r2SCAN+rVV10 run on beta-KBiSe2 finished: lattice constant a = 4.256 angstrom, unit-cell edge length c = 22.922 angstrom [experimental value: a = 4.264, c = 23.029 Å (298 K, synchrotron powder diffraction)]
r2SCAN+D4 run on full-Heusler LiPd2Ge finished: lattice constant a = 6.007 angstrom [experimental value: a = 6.008 Å (Heusler L21, 300 K, powder XRD)]
revPBE+D3 run on alpha-SrTa2O6 finished: lattice constant a = 11.072 angstrom, length of lattice vector b = 7.658 angstrom, unit-cell edge length c = 5.633 angstrom [experimental value: a = 11.013, b = 7.632, c = 5.621 Å (diffraction, on the paper's own axes)]
revPBE run on alpha-Nb2C [Pnma, No. 62] finished: lattice constant a = 10.998 angstrom, length of lattice vector b = 3.111 angstrom, unit-cell edge length c = 5.005 angstrom
DFT (PBEsol) run on ErPt2 [Fd-3m] finished: lattice constant a = 7.554 angstrom [experimental value: a = 7.575 Å (diffraction)]
revPBE+D3 run on celestine (SrSO4) finished: lattice constant a = 8.384 angstrom, length of lattice vector b = 5.415 angstrom, unit-cell edge length c = 6.931 angstrom [experimental value: a = 8.36 Å (synchrotron powder XRD, on the paper's own axes)]
LAK run on beta-K2SO4-type Tl2SeO4 finished: lattice constant a = 8.076 angstrom, length of lattice vector b = 6.085 angstrom, unit-cell edge length c = 11.074 angstrom [experimental value: a = 7.927, b = 6.086, c = 10.934 Å (291 K, diffraction, on the paper's own axes)]
DFT (r2SCAN) run on hexagonal Laves phase LaOs2 finished: lattice constant a = 5.344 angstrom, unit-cell edge length c = 9.326 angstrom [experimental value: a = 5.419, c = 9.083 Å (MgZn2 type (C14))]
PBE0 run on Ni3Sn-type Mg3Cd finished: lattice constant a = 6.306 angstrom, unit-cell edge length c = 5.071 angstrom [experimental value: a = 6.273, c = 5.08 Å (hexagonal)]
DFT (r2SCAN) run on WCl6 [R-3, No. 148] finished: lattice constant a = 6.273 angstrom, unit-cell edge length c = 17.192 angstrom [experimental value: a = 6.088, c = 16.68 Å (α)]
revPBE run on cubic Hf3N4 [I-43d, No. 220] finished: lattice constant a = 6.772 angstrom [experimental value: a = 6.702 Å (powder)]
DFT (LDA) run on spinel CuRh2S4 [Fd-3m] finished: lattice constant a = 9.639 angstrom [experimental value: a = 9.72 Å (spinel)]
DFT (PBE) run on bcc Ta finished: lattice constant a = 3.319 angstrom [experimental value: a = 3.3 Å (cubic)]
DFT (r2SCAN) run on 3R-LaCuO2 finished: lattice constant a = 3.852 angstrom, unit-cell edge length c = 16.890 angstrom [experimental value: a = 3.833, c = 17.092 Å (delafossite)]
RPBE run on L12 PtCu3 finished: lattice constant a = 3.763 angstrom [experimental value: a = 3.717 Å (cubic)]
r2SCAN-L run on cubic Laves phase NbCr2 finished: lattice constant a = 6.932 angstrom [experimental value: a = 6.991 Å (polycrystal, powder X-ray diffraction)]